First-principles data

Compound, Space group, System, measured, Functional, Remark, Ionization energy [eV]
monoclinic Hf3TiS8, P2/m, "ultrathin sheet, 1 layer", -, r2SCAN+D3(BJ), -, 6.55
alpha-GeSe, -, "ultrathin sheet, 4 layers", "GeSe (orthorhombic layered, Pnma): ionisation energy = 5.48 eV (XPS)", r2SCAN, -, 4.72
(11-20)-oriented trigonal Pb2SnSe3 surface, P-3m1, 8.6 Å film, -, revTPSS, -, 4.38
(11-20)-oriented InN surface, -, 3.5 Å film, -, PW91, -, 5.55
(110)-oriented CsCl-type CsI surface, -, 9.9 Å film, CsI (Pm-3m): ionisation energy = 6.4 eV (photoemission threshold), HSE06, -, 5.60
(010)-oriented orthorhombic Li2TiO3 surface, Immm, 3.9 Å film, -, PBEsol, -, 6.05
(010)-oriented orthorhombic In2AlAsSb2 surface, Imm2, 6.6 Å film, -, r2SCAN, -, 4.96
ZrO2, Pca21, "(100) surface, 10.5 Å film", -, HSE06@PBE, -, 8.53
(100)-oriented tetragonal Al3Sb2P surface, I-4m2, 10.6 Å film, -, RPBE, -, 4.76
orthorhombic Sb4S3Se3, Pmn21, "ultrathin sheet, 1 layer", -, LDA, doubtful, 5.62
(001)-oriented cubic Na3SbS4 surface, -, 7.1 Å film, -, r2SCAN, -, 6.70
(110)-oriented orthorhombic InGaAlP3 surface, C2221, 10.6 Å film, -, PBEsol, -, 5.08